crystal	symmetry	system	theory	calculated bandgap energy [eV]	measured
GaAl$_2$BN$_4$	I-42m	-	HSE06@PBE	4.3	-
PtSnO$_2$	R-3m	at the lattice parameters of PtCoO$_2$	DFT (LDA)	0.0	-
YAgSb$_2$	P4/nmm	-	LAK	0.0	-
LiTlO$_2$	I4$_1$/amd	-	hybrid DFT (HSE06)	1.3	-
antifluorite K$_2$S	-	-	HSE06@PBE	3.4	-
Li	Im-3m	biaxially strained by +1.6% in the (001) plane	DFT-PBEsol	0.0	unstrained Li (bcc, Im-3m): band gap = 0 eV (a metal, no gap)
MoTaW$_2$	P4/mmm	-	DFT-PBE	0.0	-
ordered Zn$_{0.75}$Hg$_{0.25}$Se	P-43m	-	hybrid DFT (HSE06)	1.7	-
wurtzite AlN	-	+2% (0001) biaxial strain, out-of-plane dimension fixed	GW (G0W0@PBE)	5.3	unstrained AlN (2H, P63mc): band gap = 6.2 eV (300 K)
CsCl-type YAg	-	-	DFT (LDA)	0.0	band gap = 0 eV (B2 (CsCl type), a metal, no gap)
TiRhAl2	P3m1	-	PW91	0.0	-
ScInN2	P-4m2	+1% biaxial strain in the (001) plane	rSCAN	1.7	-
ordered Mg$_{0.5}$Zn$_{0.5}$O	P3m1	biaxially strained by +0.75% in the (0001) plane	DFT-PBE	1.8	Mg0.5Zn0.5O (alloy, P63mc): band gap = 4.5 eV (film)
WAs2	C2/m	-	hybrid DFT (HSE06)	0.0	-
CaMg2Sb2	P-3m1	-	GW (G0W0@PBE)	1.5	-
MgBe$_2$N$_2$	P-3m1	-	PBE0	6.1	-